Calculated properties

Crystal & Space group & Functional & Remark & Result & experimental value \\
\hline
Zr$_{2}$Ga & I4/mcm, No. 140 & OFR2 & - & cell parameter a 6.676 Å; c-axis lattice parameter 5.400 Å & a = 6.712, c = 5.443 Å (CuAl2 type) \\
B2 ScAl & Pm-3m & PBE0 & - & cell parameter a 3.360 Å & a = 3.45 Å (CsCl type, 298 K) \\
ThSi2-type barium digermanide & - & r2SCAN & - & cell parameter a 4.801 Å; c-axis lattice parameter 14.694 Å & a = 4.769, c = 14.737 Å \\
Rb$_{4}$Ge(P$_{2}$Se$_{6}$)$_{2}$ & Pca2$_{1}$, No. 29 & revPBE & it relaxed far from the starting structure & cell parameter a 15.516 Å; unit-cell edge length b 8.103 Å; c-axis lattice parameter 25.645 Å & a = 14.188, b = 7.357, c = 24.291 Å (293 K, diffraction, on the paper's own axes) \\
CeRhIn$_{5}$ & P4/mmm, No. 123 & MS2 & - & cell parameter a 4.646 Å; c-axis lattice parameter 7.475 Å & a = 4.653, c = 7.538 Å (tetragonal HoCoGa5 type, single crystal, powder x-ray diffraction) \\
CsDyCdSe3 & Cmcm & BEEF-vdW & - & cell parameter a 4.325 Å; unit-cell edge length b 16.443 Å; c-axis lattice parameter 11.268 Å & a = 4.242, b = 15.827, c = 11.083 Å (153 K, diffraction, on the paper's own axes) \\
holmium(III) phosphate & I4$_{1}$/amd, No. 141 & AM05 & - & cell parameter a 6.877 Å; c-axis lattice parameter 5.974 Å & a = 6.877, c = 6.018 Å (diffraction) \\
boron subphosphide & R$\bar{3}$m, No. 166 & PBEsol & - & cell parameter a 5.969 Å; c-axis lattice parameter 11.788 Å & a = 5.984, c = 11.85 Å (rhombohedral, hexagonal axes) \\
zinc telluride & - & PBE & - & cell parameter a 6.181 Å & a = 6.101 Å (zincblende, 298 K) \\
LiZnPO4 & Cc & HSE06 & - & cell parameter a 17.319 Å; unit-cell edge length b 9.785 Å; c-axis lattice parameter 17.212 Å; lattice parameter β 111.00 ° & - \\
CsCl-type HfRu & - & optB88-vdW & - & cell parameter a 3.237 Å & a = 3.233 Å (diffraction) \\
CrB-type niobium monoboride & Cmcm, No. 63 & vdW-DF3-opt2 & - & cell parameter a 3.294 Å; unit-cell edge length b 8.724 Å; c-axis lattice parameter 3.161 Å & a = 3.298, b = 8.724, c = 3.166 Å (diffraction, on the paper's own axes) \\